Calculated properties

compound & space group & case & functional & remark & result & experiment \\
\hline
TiSi2C2Sn & Imm2 & - & PBEsol & - & calculated bandgap 0.00 eV & - \\
GaInAsSb & R3m & - & rev-vdW-DF2 & - & volume 30.2 Å³/atom & - \\
Ta$_2$Nb$_2$VN$_5$ & C2/m & - & r2SCAN & doubtful: it includes the strain energy of another functional's geometry & formation energy per atom -1.11 eV per atom & - \\
layered perovskite Li$_2$La$_2$Ti$_3$O$_{10}$ & - & -0.75% equibiaxial strain in (110) & PBEsol & - & a 3.831 Å; c lattice constant 26.05 Å; ρ 5.171 g cm⁻³; mean nearest-neighbor separation 1.971 Å; distance from lanthanum to the closest atom in its first coordination shell 2.507 Å; first-shell La bond distance (max.) 2.859 Å & unstrained Li2La2Ti3O10 (I4/mmm): a = 3.83, c = 26.56 Å (powder X-ray diffraction) \\
Al$_3$B$_3$N$_4$As$_2$ & P3m1 & - & LDA & - & average DOS within approximately ±0.4 eV of the Fermi level 0.127 states/eV per atom & - \\
Zr$_2$CSn MAX phase & - & +1.5% equibiaxial strain in (0001) & r2SCAN & - & a 3.430 Å; c lattice constant 14.49 Å; ρ 7.044 g cm⁻³; mean nearest-neighbor separation 2.525 Å; distance from carbon to the closest atom in its first coordination shell 2.332 Å; first-shell C bond distance (max.) 2.332 Å & unstrained Zr2CSn (211 MAX phase, P63/mmc): a = 3.358, c = 14.57 Å, density = 7.16 g/cm³ (theoretical density from lattice parameters) \\
Mn$_2$Ni$_2$Au$_2$Ge$_7$ & C2/m & - & PBE & - & volume 16.5 Å³/atom & - \\
MnFe$_2$CoB$_2$ & Cm & +1.6% equibiaxial strain in (001) & PBE & - & first-shell B bond distance (max.) 2.173 Å; strain perpendicular to the (001) plane -1.038 % & - \\
EuGa2As2 & P2/m & - & PBE+U & - & maximum atom-resolved spin moment 6.740 μB & - \\
zinc-blende lead(II) sulfide & - & - & PBEsol & - & ρ 5.693 g cm⁻³; mean nearest-neighbor separation 2.830 Å; a 6.536 Å; average distance from the Pb site to its 4 nearest neighbors 2.830 Å & PbS (cubic, Fm-3m): density = 7.5 g/cm³ \\
Ba$_2$SrSi$_6$N$_2$O$_{12}$ & P3 & under an applied pressure of 3 GPa & r2SCAN & - & volume 13.0 Å³/atom & - \\
indium monosulfide & C2/m & +0.5% equibiaxial strain in (001) & r2SCAN+rVV10 & - & calculated bandgap 1.30 eV & unstrained InS (orthorhombic, Pnnm): band gap = 2.11 eV (single crystal, 10 K, optical absorption) \\
Al$_2$PAs & P3m1 & +2% [0001] uniaxial strain & GFN1-xTB (tight binding) & - & volume 21.7 Å³/atom & - \\
Na2CrV2O8 & Pba2 & - & r2SCAN & - & net magnetization 0.15 Bohr magnetons per atom & - \\
wurtzite cadmium telluride & - & - & PBEsol & - & C$_{33}$ 72.28 GPa; C$_{44}$ 11.84 GPa; isotropic Poisson ratio (VRH) 0.349; isotropic aggregate V$_P$ 3.214 km/s; aggregate shear-wave velocity V$_S$ 1.548 km/s; Debye temperature (elastic) 160.1 K & CdTe (zincblende, F-43m): Poisson's ratio = 0.41, longitudinal speed of sound = 3.35 km/s, transverse speed of sound = 1.7 km/s (300 K), Debye temperature = 160 K (calorimetric, low-temperature limit) \\
LaScSi$_2$O$_7$ & C2 & under an applied pressure of 12 GPa & PBEsol & - & a 6.807 Å; cell length b 8.189 Å; c lattice constant 4.606 Å; ρ 4.601 g cm⁻³; mean nearest-neighbor separation 1.714 Å; distance from lanthanum to the closest atom in its first coordination shell 2.311 Å & - \\
Ga$_2$NSb & P3m1 & - & PBEsol & - & ρ 6.351 g cm⁻³; mean nearest-neighbor separation 2.272 Å; a 3.146 Å; c lattice constant 16.79 Å; average distance from the Sb site to its 4 nearest neighbors 3.057 Å & - \\
SnCSi$_2$O$_8$ & P3 & - & MACE-MPA-0+D3(BJ) (machine-learned potential) & without LO-TO splitting & top zone-centre optical mode 1144 cm⁻¹ & - \\
TiTaSi2 & P-6m2 & +2.4% uniaxial strain along [001] & r2SCAN & doubtful & energy relative to the unstrained structure 1.473 meV per atom & - \\
SnPbZr$_2$O$_6$ & Pmm2 & -0.75% [010] uniaxial strain & PBE & - & harmonic mean of the directional hole effective masses 0.594 m₀; energy relative to the unstrained structure 0.385 meV per atom; σ (uniaxial, tension positive) -1.034 GPa & - \\
FeNiO$_2$ & C2/m & -1% [010] uniaxial strain & PBEsol & - & a 5.361 Å; cell length b 2.813 Å; c lattice constant 5.004 Å; ρ 6.727 g cm⁻³; mean nearest-neighbor separation 2.062 Å; distance from oxygen to the closest atom in its first coordination shell 2.056 Å & - \\
magnesium germanium nitride & R3m & -0.75% equibiaxial strain in (0001) & PBEsol & - & calculated lowest direct bandgap 0.269 eV & MgGeN2 (Pna21): band gap = 4.28 eV (film, optical transmittance) \\
FeNiF$_4$ & Cmmm & - & revPBE & - & formation energy per atom -1.88 eV per atom & - \\
HfSn$_2$S$_3$Se$_3$ & P3m1 & - & HSE06 & - & calculated lowest direct bandgap 1.743 eV & - \\
NbNiAl2 & I-4m2 & -1.5% biaxial strain in the (001) plane & r2SCAN & - & volume 14.4 Å³/atom & - \\
Ni$_3$Sn & Pmmn & - & PBEsol & - & volume 12.4 Å³/atom & Ni3Sn (Fm-3m): volume = 13.37 Å³/atom (diffraction) \\
K$_2$TaNbO$_6$ & P4mm & (001)-plane biaxial strain: +2%, cell clamped out of plane & HSE06@PBE & - & calculated lowest direct bandgap 4.113 eV & - \\
NaLi$_3$H$_8$N$_4$ & C2 & under an applied pressure of 4.5 GPa & r2SCAN & without LO-TO splitting & top zone-centre optical mode 3527 cm⁻¹ & - \\
ScInTl$_{2}$F$_{6}$ & Fm$\bar{3}$m & - & PET-MAD-S 1.6 (machine-learned potential) & - & formation energy per atom -2.83 eV per atom & - \\
SiAl$_2$ & I4/mmm & - & PBE & - & formation energy per atom 0.14 eV per atom & - \\
GaTiTaO$_6$ & P4$_2$nm & under an applied pressure of 7.5 GPa & PBE & - & volume 10.7 Å³/atom & - \\
Sr$_4$Bi$_2$PN & Amm2 & - & r2SCAN & - & volume 30.9 Å³/atom & - \\